First-principles data

CdZnTe2 (space group R-3m) was studied in DFT-LDA, where its cell volume per atom equals 24.4 Å^3/atom.

Within GGA-PBE, layered hexagonal AlN (-2.4% uniaxial deformation along [0001]) is found to have a cell volume per atom of 9.8 Å^3/atom. In experiments on unstrained AlN (P63mc), the volume is 10.43 Å³/atom (diffraction).